Simulation summary

compound & space group & system & measured & functional & calculated widest gap near the Fermi level [eV] & calculated gap between filled and empty levels [eV] \\
\hline
LaSF & P-6m2 & Cl substituting for F, 1 in 18 & undoped LaSF (P4/nmm): band gap = 2.71 eV (powder, diffuse reflectance) & r2SCAN+rVV10 & 1.898 & 1.898 \\
YBr3 & - & neutral Br-on-Y antisite in a sheet, 32-atom cell & - & MS1 & 3.014 & 0.325 \\